orthorhombic Cs2PdS2 (Immm) by DFT-PBEsol → volume 27.9 A^3/atom
hexagonal Rh6TaW (P-6m2) by DFT-PBEsol → volume 14.0 A^3/atom
cubic CaZrO3 (Pm-3m) by AFQMC → volume 13.8 A^3/atom [experiment: volume = 12.99 Å³/atom (diffraction)]
trigonal CdCl6KTl (P312) by DFT-PBEsol → volume 29.9 A^3/atom
GaP (gallium phosphide) by optB88-vdW → volume 21.1 A^3/atom [experiment: volume = 20.24 Å³/atom (diffraction)]
cubic Mo2NbTi (F-43m) by DFT-HSE06 → volume 16.0 A^3/atom
In3AlNP3 (Cm) by DFT (LDA) → volume 20.6 A^3/atom
SiSn (C2/c) by MS-PBEl → volume 27.0 A^3/atom